Within PW91, NaNbO₃ (R3m) is found to have a volume per atom of 12.7 Å³ per atom. Experiment gives NaNbO3 (Pbcm) a volume of 11.92 Å³/atom (diffraction). Within GFN1-xTB (tight binding), InGaAlP₃ (P3m1) (ordered P3m1 structure with 0% unlike-atom pairs) is found to have a volume per atom of 23.1 Å³ per atom. CoZrH₃ (Cmcm) (FM state) was studied in rev-vdW-DF2, where its volume per atom equals 7.8 Å³ per atom. Within rev-vdW-DF2, SnSi3C2Ge2 (Pm) (at 10 GPa) is found to have a volume per atom of 14.8 Å³ per atom.